First-principles data

DFT-HSE06 gives Tl2PdF3I (Amm2) a volume of 24.2 Å³ per atom. GFN1-xTB (tight binding) gives W (No. 227) (ε_biax = +0.75% in the (001) plane) a volume of 18.5 Å³ per atom. Measurements on unstrained W (Im-3m) find a volume of 15.85 Å³/atom (298 K, diffraction). PET-OMAD-S (machine-learned potential) predicts that AuPtRh2Mg4 (No. 166) (ε_biax = -1% in the (0001) plane) has a volume of 15.0 Å³ per atom. PET-OMAD-S (machine-learned potential) predicts that MoZn (I4/mmm) (+1% biaxial strain in the (100) plane) has a volume of 14.8 Å³ per atom. DFT-PBEsol predicts that Cu6RuNi (No. 123) has a volume of 11.6 Å³ per atom. DFT-r2SCAN predicts that Ni5MgBaP2 (No. 123) (uniaxial [110] strain of +1%) has a volume of 15.5 Å³ per atom. DFT (LDA) gives Al4MgSr (No. 191) a volume of 21.3 Å³ per atom. PET-OMat-S (machine-learned potential) predicts that Co5Cu3 (R-3m) (+1.5% biaxial strain in the (0001) plane) has a volume of 11.4 Å³ per atom. DFT-r2SCAN predicts that ZnNa2Br4 (No. 65) (ε_biax = +1% in the (001) plane) has a volume of 28.2 Å³ per atom. Experimentally, unstrained ZnNa2Br4 (Pnma) has a volume of 29.81 Å³/atom (diffraction). DFT (LDA) predicts that PtPdRhZr (No. 47) has a volume of 15.1 Å³ per atom. MACE-MPA-0+D3(BJ) (machine-learned potential) gives 51R-SiC (R3m) (+2.4% uniaxial strain along [0001]) a volume of 10.6 Å³ per atom. Experiment gives unstrained SiC (51-layer polytype, R3m) a volume of 10.34 Å³/atom (diffraction). DFT-r2SCAN gives FePO (No. 14) a volume of 10.9 Å³ per atom. DFT-r2SCAN gives MnFe5Si2 (No. 115) (remark: doubtful: it relaxed to a cell whose proportions differ from the given one's by over 8%) a volume of 11.5 Å³ per atom. r2SCAN+rVV10 predicts that tetragonal U3Si (ε_biax = +2.4% in the (100) plane) has a volume of 19.3 Å³ per atom. In the lab, unstrained U3Si (I4/mcm) shows a volume of 19.77 Å³/atom (diffraction). HISS predicts that PdNbSi (No. 62) (uniaxial [100] strain of +2%) has a volume of 14.9 Å³ per atom. AM05 predicts that Ta (Fd-3m) has a volume of 18.2 Å³ per atom. When Ta (P-421m) is measured, the volume is 18.44 Å³/atom (295 K, diffraction).